DFT results

Crystal & Space group & System & Method & Calculated smallest direct gap [eV] & lab value \\
\hline
hexagonal Na3Sb & P6_3/mmc & - & GW (G0W0@PBE) & 1.047 & band gap 1.1 eV (hexagonal, Na3As type, n-type) \\
GaSe & P-6m2 & - & r2SCAN+rVV10 & 1.204 & smallest direct gap 2.02 eV (2H epsilon layered hexagonal, 300 K, optical absorption) \\
rhombohedral AsI3 & R-3 & - & GW (G0W0@PBE) & 3.140 & - \\
orthorhombic ordered Sn0.5Si0.5O2 & Cmmm & (001) in-plane biaxial strain of +0.75% & GW (G0W0@PBE) & 3.992 & - \\